DFT (r2SCAN) gives tetragonal Ga3CuSm [I4mm, #107] a formation energy per atom of -0.58 eV/atom.

r2SCAN+rVV10 gives monoclinic HfTe3 [P2_1/m, #11] a formation energy per atom of -0.73 eV/atom.

r2SCAN+rVV10 gives monoclinic Ba2P7I [P2_1/m, #11] a formation energy per atom of -0.88 eV/atom.

DFT (r2SCAN) predicts that cubic IrVSb [F-43m, #216] has a formation energy per atom of -0.43 eV/atom.

DFT (r2SCAN) predicts that SrSn3S4 [R3] has a formation energy per atom of -0.97 eV/atom.

r2SCAN+rVV10 predicts that triclinic AsClF4 [P1, #1] has a formation energy per atom of -1.93 eV/atom.

r2SCAN+rVV10 gives orthorhombic In2Ba3N2 [Cmcm, #63] a formation energy per atom of -0.62 eV/atom.

DFT (PBE) gives orthorhombic PdScY2 [Pnma, #62] a formation energy per atom of -0.45 eV/atom.

In experiments on Pd3Ti (P63/mmc), the formation enthalpy is -260 kJ/mol. DFT (r2SCAN) predicts that L12 Pd3Ti has a formation energy per atom of -0.65 eV/atom.

DFT (r2SCAN) predicts that Ca5Sb3F [P63/mcm] has a formation energy per atom of -1.70 eV/atom.

DFT (r2SCAN) gives tetragonal Ta4HfC5 [I4/m, #87] a formation energy per atom of -0.78 eV/atom.

r2SCAN+rVV10 gives cubic PbAcBa2 [Fm-3m, #225] a formation energy per atom of -0.12 eV/atom.

Measurements on AlAsO4 (P3121) find a formation enthalpy of -1431.1 kJ/mol (298.15 K). DFT (r2SCAN) gives orthorhombic AlAsO4 [Cmcm, #63] a formation energy per atom of -2.14 eV/atom.

DFT (r2SCAN) predicts that hexagonal CuThGe [P6_3/mmc, #194] has a formation energy per atom of -0.68 eV/atom.

Experiment gives RuSi (phase not stated) a formation enthalpy of -84.5 kJ/mol, or -0.438 eV/atom (298 K). DFT (r2SCAN) predicts that B2 RuSi has a formation energy per atom of -0.65 eV/atom.

DFT (r2SCAN) predicts that monoclinic Ni7Mo2Li [C2/m, #12] has a formation energy per atom of 0.01 eV/atom.

DFT (r2SCAN) gives cubic PaCsO3 [Pm-3m, #221] a formation energy per atom of -3.31 eV/atom.

As measured, CsBO2 (R-3c) has a formation enthalpy of -972 kJ/mol (298 K). r2SCAN+rVV10 gives orthorhombic CsBO2 [Cmc2_1, #36] a formation energy per atom of -2.43 eV/atom.

DFT (r2SCAN) gives tetragonal Ga4Na [I4/mmm, #139] a formation energy per atom of -0.18 eV/atom.

DFT (r2SCAN) predicts that hexagonal MnTiAs [P-62m, #189] has a formation energy per atom of -0.73 eV/atom.

DFT (r2SCAN) predicts that hexagonal PdNdSb [P6_3/mmc, #194] has a formation energy per atom of -1.19 eV/atom.

DFT (r2SCAN) predicts that LuIrSi3 [I4mm] has a formation energy per atom of -0.73 eV/atom.

hybrid DFT (HSE06) predicts that tetragonal BeZn3Te4 [I-42m, #121] has a formation energy per atom of -0.58 eV/atom.

DFT (r2SCAN) gives Ac2Sn2O7 [Imma] a formation energy per atom of -2.73 eV/atom.